Formula  Symmetry  System  Theory  Remark  Volume [Å³/atom]  experiment
tetragonal PbS5Sn4  I4/mmm  -  MACE-MPA-0 (machine-learned potential)  -  26  -
orthorhombic ordered Hf0.25Ti0.75Si2  Amm2  -2% biaxial strain in the (100) plane  PET-OMat-S (machine-learned potential)  -  15  -
alpha-quartz SiO2  P3221  -1% biaxial strain in the (0001) plane  DFT (PBE)  -  13  unstrained SiO2 (P3221): volume 12.56 Å³/atom (298 K, diffraction)
rutile O2Ti  -  +1% uniaxial strain along [001]  revPBE  -  11  unstrained O2Ti (P42/mnm): volume 10.38 Å³/atom (diffraction)
trigonal BN6Sc4Y  P3m1  -  PET-MAD-S 1.6 (machine-learned potential)  -  14  -
TaMoS3Se  P3m1  -  DFT-LDA  -  18  -
beta-SrSi2  I41/amd  +1.5% biaxial strain in the (110) plane  RPBE  -  24  unstrained SrSi2 (I41/amd): volume 22.63 Å³/atom (diffraction)
rhombohedral CoFe2Mn  R3m  -1.5% biaxial strain in the (0001) plane  CHGNet 0.3.0 (machine-learned potential)  -  10  -
tetragonal ordered Ca0.5Sr0.5SnO3  P4/mmm  -  rigid-ion Morse (force field)  -  13  -
CuGaSTe  R3m  +2% uniaxial strain along [0001]  PBEsol+D3(BJ)  -  22  -
NiPd3Ge4  Pm  -1.2% biaxial strain in the (001) plane  DFT (PBE)  -  16  -
cubic Cu2O  Pn-3m  +2.4% biaxial strain in the (001) plane  PBEsol+D3(BJ)  -  12  unstrained Cu2O (Pn-3m): volume 12.96 Å³/atom (diffraction)
monoclinic AlInN6Sc4  C2/m  +1% uniaxial strain along [001]  DFT (PBE)  -  11  -
orthorhombic O4TiV  Pnc2  -2% uniaxial strain along [001]  DFT (r2SCAN)  doubtful: the run may have ended in a false, metastable or unconverged electronic or spin state  10  -
AuBiTeSe  R3m  -  DFT (r2SCAN)  -  26  -
monoclinic N3TaTi2  Cm  -  DFT (PBEsol)  -  10  -
MnZnSe2  P3m1  -  PET-OMat-S (machine-learned potential)  -  25  -
monoclinic Ga6Se7  P21/m  at 4 GPa  DFT (PBEsol)  -  20  -
tetragonal BiNaO6Ru2  P4mm  -  MACE-MPA-0 (machine-learned potential)  -  13  -
orthorhombic Al3B5N8  Pmm2  -  DFT-LDA  -  10  -
hexagonal B3Ru7  P63mc  -  DFT (r2SCAN)  -  11  volume 11.37 Å³/atom (diffraction)
monoclinic FeO4Ta  P21/c  -1.2% uniaxial strain along [100]  DFT (PBE)  -  11  -
hexagonal KMo3Te3  P63/m  -  DFT-LDA  -  25  -
orthorhombic ordered In0.25Ga0.5Al0.25Sb  Pmm2  -2.25% biaxial strain in the (100) plane  DFT (PBEsol)  -  29  -